Simulation summary

When GeBiSbS4 [I-4m2] is calculated with LDA, the cell volume per atom is 22.7 Å3/atom.
When Pt2Cu3 [R-3m] (+2% biaxial strain in the (11-20) plane) is calculated with MEAM (force field), the cell volume per atom is 13.7 Å3/atom.
When smithsonite (zinc carbonate) (+1.5% [1-100] uniaxial strain) is calculated with PET-MAD-S 1.6 (machine-learned potential), the cell volume per atom is 9.4 Å3/atom. Experimentally, unstrained ZnCO3 (R-3c) has a volume of 9.39 Å³/atom (diffraction).
We ran PET-OMAD-S (machine-learned potential) on ordered Hf0.5Zr0.5O2 [Pc] (under an applied pressure of 16 GPa) and found that its cell volume per atom is 10.3 Å3/atom.
We ran PBEsol on MgSc2GeO6 [P4/mmm] and found that its cell volume per atom is 10.2 Å3/atom.
When Mg3PAs [Cmme] (+2.4% [001] uniaxial strain) is calculated with PBEsol, the cell volume per atom is 22.6 Å3/atom.
When Nb4VN5 [I4/mmm] is calculated with r2SCAN, the cell volume per atom is 10.5 Å3/atom.
We ran PBE on RuCu2Al [F-43m] and found that its cell volume per atom is 13.0 Å3/atom.
We ran PET-OMAD-S (machine-learned potential) on ordered NiSi0.25Ge0.75 [Pm] (-1% equibiaxial strain in (001)) and found that its cell volume per atom is 12.7 Å3/atom.
We ran LDA on ordered CdS0.875Se0.125 [P3m1] (+1.5% [1-100] uniaxial strain) and found that its cell volume per atom is 24.5 Å3/atom.
When ordered Sc0.75Ga0.25N [Pm] is calculated with rev-vdW-DF2, the cell volume per atom is 12.9 Å3/atom.
We ran SevenNet-l3i5+D3(BJ) (machine-learned potential) on In3Ga2AlN6 [Cm] and found that its cell volume per atom is 13.3 Å3/atom.
When MgCd7O8 [R3m] is calculated with PBE, the cell volume per atom is 16.3 Å3/atom.
We ran r2SCAN on rhombohedral BiAlO3 [R3c] and found that its cell volume per atom is 11.0 Å3/atom.
When Nb3W3C5 [Cm] (-0.8% equibiaxial strain in (001)) is calculated with PBE, the cell volume per atom is 11.6 Å3/atom.
When GeSi6C7 [I-4m2] is calculated with PBE, the cell volume per atom is 10.7 Å3/atom.